With r2SCAN+rVV10, we obtain for Fr2PaBr6 (space group Fm-3m) a calculated lowest direct bandgap of 1.22 eV and a calculated band gap in the presence of spin-orbit coupling of 1.04 eV.

Calculations on CuMoO₄-III (space group P1̄, triclinic) with hybrid DFT (HSE06) yield a calculated lowest direct bandgap of 3.37 eV.

Calculations on C22H28N4O6 (space group P-1) with hybrid DFT (HSE06) yield a calculated lowest direct bandgap of 4.49 eV and a calculated band gap in the presence of spin-orbit coupling of 4.49 eV.

With hybrid DFT (HSE06), we obtain for Mn4In4Se5S5 (space group Cm) a calculated lowest direct bandgap of 1.19 eV.

Calculations on Ac₂PtN₂ (space group I4/mmm, tetragonal) with hybrid DFT (HSE06) yield a calculated lowest direct bandgap of 0.39 eV, a calculated band gap in the presence of spin-orbit coupling of 0.35 eV and a calculated Eg^dir (with SOC) of 0.35 eV.

With hybrid DFT (HSE06), we obtain for NaTl3Np2Te6 (space group C2/m) a calculated lowest direct bandgap of 1.28 eV.

With hybrid DFT (HSE06), we obtain for ScPO₄ (space group P6₃mc, hexagonal) a calculated lowest direct bandgap of 6.72 eV and a calculated band gap in the presence of spin-orbit coupling of 6.71 eV. When ScPO4 (I41/amd) is measured, the optical gap is 7.0 eV (single crystal, excitonic).

Calculations on KGdMnTe₃ (space group Cmcm, orthorhombic) with hybrid DFT (HSE06) yield a calculated lowest direct bandgap of 2.30 eV and a calculated band gap in the presence of spin-orbit coupling of 1.95 eV.

Calculations on Rb₂Ba₂NpO₆ (space group C2/m, monoclinic) with hybrid DFT (HSE06) yield a calculated lowest direct bandgap of 4.14 eV.

Calculations on Na₂NiTeO₆ (space group P3̄1c, trigonal) with hybrid DFT (HSE06) yield a calculated lowest direct bandgap of 3.29 eV and a calculated band gap in the presence of spin-orbit coupling of 3.26 eV.

With r2SCAN+U, we obtain for LuVF₆ (space group C2/m, monoclinic) a calculated lowest direct bandgap of 1.81 eV.

With GW (G0W0 from r2SCAN), we obtain for BaCa3(CO3)4 (space group R32) a calculated lowest direct bandgap of 8.16 eV, a QP weight at the VBM of 0.80, a quasiparticle weight at the conduction band minimum of 0.87, a calculated band gap in the presence of spin-orbit coupling of 8.16 eV and a calculated Eg^dir (with SOC) of 8.16 eV.

With hybrid DFT (HSE06), we obtain for CuUSn2S5 (space group Cmc21) a calculated lowest direct bandgap of 0.82 eV.

Calculations on KLiPuBr₆ (space group P3̄1c, trigonal) with r2SCAN+rVV10 yield a calculated lowest direct bandgap of 1.01 eV and a calculated band gap in the presence of spin-orbit coupling of 1.05 eV.

Calculations on Tl3NdDy2Te6 (space group C2/m) with hybrid DFT (HSE06) (remark: 4f levels left out) yield a calculated lowest direct bandgap of 1.65 eV, a calculated band gap in the presence of spin-orbit coupling of 0.82 eV and a calculated Eg^dir (with SOC) of 1.43 eV.

With hybrid DFT (HSE06), we obtain for Na₂MnCl₄ (space group Cmmm, orthorhombic) a calculated lowest direct bandgap of 5.17 eV.

Calculations on CaLaFeO₄ (space group C222₁, orthorhombic) with hybrid DFT (HSE06) yield a calculated lowest direct bandgap of 3.53 eV.

With hybrid DFT (HSE06), we obtain for OsBr3Cl (space group Cc) a calculated lowest direct bandgap of 1.01 eV.

With hybrid DFT (HSE06), we obtain for Na₂CrVSe₄ (space group P2/m, monoclinic) a calculated lowest direct bandgap of 1.05 eV.

With hybrid DFT (HSE06), we obtain for C₁₂H₁₆Br₂MnN₈ (space group C2/c, monoclinic) a calculated lowest direct bandgap of 5.03 eV.

With hybrid DFT (HSE06), we obtain for K₆V₃Cl₁₄ (space group P3, trigonal) a calculated lowest direct bandgap of 1.20 eV.

Calculations on Mg3Co3(AsO4)4 (space group P21/c) with hybrid DFT (HSE06) yield a calculated lowest direct bandgap of 4.04 eV.

Calculations on Eu₃Ga₂As₄ (space group C2/c, monoclinic) with hybrid DFT (HSE06) yield a calculated lowest direct bandgap of 0.64 eV.

With hybrid DFT (HSE06), we obtain for LiRa₂AtO₆ (space group Fm3̄m, cubic) a calculated lowest direct bandgap of 2.35 eV, a calculated band gap in the presence of spin-orbit coupling of 2.39 eV and a calculated Eg^dir (with SOC) of 2.39 eV.

Calculations on Hg₂O(NO₃) (space group P2₁/c, monoclinic) with hybrid DFT (HSE06) yield a calculated lowest direct bandgap of 2.56 eV, a calculated band gap in the presence of spin-orbit coupling of 2.58 eV and a calculated Eg^dir (with SOC) of 2.58 eV.

With hybrid DFT (HSE06), we obtain for Na₃Y₂InO₆ (space group C2/m, monoclinic) a calculated lowest direct bandgap of 4.90 eV and a calculated band gap in the presence of spin-orbit coupling of 4.76 eV.

With hybrid DFT (HSE06), we obtain for ZrPdSn (space group F-43m) a calculated lowest direct bandgap of 1.45 eV, a calculated band gap in the presence of spin-orbit coupling of 0.63 eV and a calculated Eg^dir (with SOC) of 1.36 eV.

Calculations on Ba3Cr2O8 (space group Cc) with r2SCAN+U yield a calculated lowest direct bandgap of 0.56 eV.

With hybrid DFT (HSE06), we obtain for PdF₄ (space group P2₁2₁2₁, orthorhombic) a calculated lowest direct bandgap of 2.77 eV and a calculated band gap in the presence of spin-orbit coupling of 2.76 eV.

Calculations on CuCoCrO₄ (space group P4₁22, tetragonal) with r2SCAN+U yield a calculated lowest direct bandgap of 0.67 eV.

Calculations on Y₆O₅F₈ (space group P1, triclinic) with hybrid DFT (HSE06) yield a calculated lowest direct bandgap of 6.57 eV and a calculated band gap in the presence of spin-orbit coupling of 6.56 eV.

With hybrid DFT (HSE06), we obtain for Y₆CoBr₁₀ (space group P1̄, triclinic) a calculated lowest direct bandgap of 0.86 eV.